Calculated properties

According to PBE+D3(BJ), NbWS2Te2 (P3m1) has a lattice constant a of 3.393 Å, a lattice constant c of 12.90 Å, a density of 7.697 g/cm³, a mean distance to the nearest neighbour of 2.547 Å, a shortest distance from Nb to its first shell of neighbours of 2.442 Å and a longest distance from Nb to its first shell of neighbours of 2.442 Å. At the DFT-r2SCAN level, NiPdSi₂ (Pmn2₁, no. 31) (+3% uniaxial strain along [001], other dimensions held) shows a density of states within about 0.2 eV of the Fermi level of 0.254 states/eV per atom. At the MACE-MPA-0 (machine-learned potential) level, NiRuLa₂O₆ (P4/mmm, no. 123) shows a volume of 12 Å³ per atom. As measured, NiRuLa2O6 (P21/c) has a volume of 12.28 Å³/atom (diffraction). According to PET-OMAD-S (machine-learned potential), PZT 50/50 (I4mm, no. 107) (+1% biaxial strain in the (001) plane) has a volume of 13 Å³ per atom. At the Tersoff (force field) level, Ge₃Si (C2/m, no. 12) (-1.6% biaxial strain in the (100) plane) shows a volume of 21 Å³ per atom. At the PET-OMAD-S+D3(BJ) (machine-learned potential) level, Ta₂CuNaO₆ (R3, no. 146) (at 2 GPa) shows a volume of 11 Å³ per atom. At the optB88-vdW level, Pb₃Mg₂Se₅ (I4/mmm, no. 139) (-1.6% uniaxial strain along [100]) shows a hole mass (harmonic mean over directions) of 0.196 m_e. According to PBEsol+D3(BJ), gallium(II) sulfide (R3m, no. 160) (+1.2% uniaxial strain along [0001]) has a mean electron effective mass of 0.40 electron masses.